Simulation summary

Compound; Space group; measured; Functional; Result
KGe3P3; Pmc21; -; r2SCAN; electronic contribution to the dielectric constant 7.38
cryolite (AlNa₃F₆); -; -; r2SCAN; "electronic contribution to the dielectric constant 1.84; lowest optical phonon frequency 88 cm^-1; maximum zone-center phonon frequency with LO-TO splitting 683 cm^-1; reciprocal effective permittivity for polarons (1/ε∞ − 1/ε0) 0.379"
K₃Be₂N₅; No. 41; -; r2SCAN; "electronic contribution to the dielectric constant 3.42; lowest optical phonon frequency 75 cm^-1; maximum zone-center phonon frequency with LO-TO splitting 2149 cm^-1; reciprocal effective permittivity for polarons (1/ε∞ − 1/ε0) 0.143"
ZrHfCa₂N₄; No. 166; -; r2SCAN; "electronic contribution to the dielectric constant 8.35; lowest zone-centre optical mode frequency 72 cm^-1; maximum zone-center phonon frequency with LO-TO splitting 642 cm^-1; lowest polar phonon frequency 72 cm^-1; birefringence Δn at zero frequency 4.22"
K2SnI6; I4/m; -; r2SCAN; electronic contribution to the dielectric constant 5.05
CsIBr2; R-3m; -; r2SCAN; "electronic contribution to the dielectric constant 3.53; lowest zone-centre optical mode frequency 40 cm^-1; maximum zone-center phonon frequency with LO-TO splitting 210 cm^-1"
Na2ZnGeS4; I-4; -; r2SCAN; "electronic contribution to the dielectric constant 4.32; lowest optical phonon frequency 83 cm^-1; maximum zone-center phonon frequency with LO-TO splitting 422 cm^-1; frequency of Na vibrating in phase with its periodic images 157 cm^-1"
TlKTe₂; No. 187; -; r2SCAN; electronic contribution to the dielectric constant 6.30
Lu₂OSI₂; No. 11; -; r2SCAN; electronic contribution to the dielectric constant 4.31
PdSeO₃; No. 12; -; r2SCAN; electronic contribution to the dielectric constant 5.04
LaBiO2Se; I4mm; -; r2SCAN; "electronic contribution to the dielectric constant 7.63; lowest zone-centre optical mode frequency 62 cm^-1; maximum zone-center phonon frequency with LO-TO splitting 522 cm^-1; mean polar phonon frequency 78 cm^-1"
ScAc₂YO₆; No. 146; -; r2SCAN; "electronic contribution to the dielectric constant 4.32; lowest zone-centre optical mode frequency 69 cm^-1; maximum zone-center phonon frequency with LO-TO splitting 660 cm^-1; mean polar phonon frequency 110 cm^-1"
BaO; No. 129; BaO (Fm-3m): electronic permittivity 4 (square of refractive index); r2SCAN; "electronic contribution to the dielectric constant 4.30; lowest zone-centre optical mode frequency 116 cm^-1; maximum zone-center phonon frequency with LO-TO splitting 455 cm^-1"
rhombohedral SbI₃; -; electronic permittivity 4.4 (along c); r2SCAN; electronic contribution to the dielectric constant 6.72
K₃F₇; No. 12; -; r2SCAN; electronic contribution to the dielectric constant 2.58
SrLiP; No. 187; -; r2SCAN; electronic contribution to the dielectric constant 7.07
VNaO₃; No. 161; -; r2SCAN; "electronic contribution to the dielectric constant 5.10; lowest zone-centre optical mode frequency 97 cm^-1; maximum zone-center phonon frequency with LO-TO splitting 935 cm^-1; mean polar phonon frequency 193 cm^-1"
half-Heusler IrHfSb; No. 216; -; r2SCAN; "electronic contribution to the dielectric constant 14.30; lowest zone-centre optical mode frequency 163 cm^-1; maximum zone-center phonon frequency with LO-TO splitting 204 cm^-1; reciprocal effective permittivity for polarons (1/ε∞ − 1/ε0) 0.0201"
TiTh₂CrN₆; No. 146; -; r2SCAN; "electronic contribution to the dielectric constant 15.89; lowest zone-centre optical mode frequency 113 cm^-1; maximum zone-center phonon frequency with LO-TO splitting 855 cm^-1"
NaLiUO4; Pnma; -; r2SCAN; "electronic contribution to the dielectric constant 4.02; lowest zone-centre optical mode frequency 57 cm^-1; maximum zone-center phonon frequency with LO-TO splitting 811 cm^-1; lowest polar phonon frequency 113 cm^-1; birefringence Δn at zero frequency 1.26"
Ra3Ga3NbSi2O14; P1; -; r2SCAN; "electronic contribution to the dielectric constant 3.42; lowest zone-centre optical mode frequency 65 cm^-1; maximum zone-center phonon frequency with LO-TO splitting 1035 cm^-1; mean polar phonon frequency 140 cm^-1"
MgB₂F₈; No. 1; -; r2SCAN; electronic contribution to the dielectric constant 1.88
Na2CuAlP2; Ibam; -; r2SCAN; "electronic contribution to the dielectric constant 7.72; lowest zone-centre optical mode frequency 80 cm^-1; maximum zone-center phonon frequency with LO-TO splitting 439 cm^-1"
orthorhombic ScLaO₃; No. 62; -; r2SCAN; "electronic contribution to the dielectric constant 4.63; lowest zone-centre optical mode frequency 92 cm^-1; maximum zone-center phonon frequency with LO-TO splitting 669 cm^-1; mean polar phonon frequency 178 cm^-1"